Calculated properties

Compound; Symmetry; Case; Theory; Remark; Result; measured
Co2 Fe1 Ni1; P4/mmm, No. 123; -; DFT (PBE); -; "near-EF spin polarization -67.49 %; highest spin moment of any atom 2.669 μB; Drude plasma energy ħω_p averaged over directions 6.269 eV; Drude ħω_p (ab-plane component) 6.201 eV; c-axis unscreened plasma energy 6.404 eV; orientation-averaged ρλ product 6.755 10⁻¹⁶ Ω m²"; -
O3 P1 Ru1; -; isolated sheet; DFT (PBEsol); doubtful; near-EF spin polarization -30.26 %; -
VSn2S6; P-3m1; at 2 GPa; rev-vdW-DF2; -; "near-EF spin polarization 79.67 %; highest spin moment of any atom 1.158 μB"; -
Al2 Fe1 La3 O9; P4/mmm, No. 123; uniaxial [001] strain of -1.5%; DFT (PBE); doubtful: the k-mesh, or the interpolation on it, may be too coarse; "near-EF spin polarization -62.77 %; highest spin moment of any atom 2.118 μB"; -
Fe1 Mg1 O3; R-3, No. 148; (0001) in-plane biaxial strain of +2%; DFT (PBE); -; "near-EF spin polarization -100 %; highest spin moment of any atom 1.625 μB; energy difference ΔE with respect to the unstrained lattice 8.338 meV atom⁻¹; mean biaxial stress (tension positive) 6.725 GPa"; -
Co1 Ru1; R-3m, No. 166; -; SCAN; "not the ground state; doubtful"; "near-EF spin polarization -1.68 %; highest spin moment of any atom 1.849 μB"; -
MnFePt6; P4/mmm; +1.5% biaxial strain in the (100) plane; WC; doubtful; near-EF spin polarization 0.79 %; -
Fe1 Li2 Ni1 O4; I-4m2, No. 119; -; DFT (PBEsol); -; "near-EF spin polarization -48.44 %; highest spin moment of any atom 2.759 μB"; -
Co2 Fe2 N1; P4/mmm, No. 123; under an applied pressure of 10 GPa; DFT (PBE); doubtful; near-EF spin polarization -39.04 %; -
H4 Mn1 Ni1; P4/mmm, No. 123; -; optB86b-vdW; doubtful: a reported test of magnetic order or of stability may not show what is said of it; "near-EF spin polarization -47.53 %; highest spin moment of any atom 2.497 μB"; -
Bi1 O2 Se2 V1; P-6m2, No. 187; -; PBE+D3(BJ); -; "near-EF spin polarization -25.70 %; highest spin moment of any atom 0.379 μB"; -
manganese monogermanide; P213, No. 198; -; r2SCAN meta-GGA; -; "near-EF spin polarization -15.86 %; highest spin moment of any atom 2.521 μB"; ordered moment = 1.81 μB (for Mn, in a model of a helix of constant moment, at 1.8 K, by neutron diffraction, on a powder)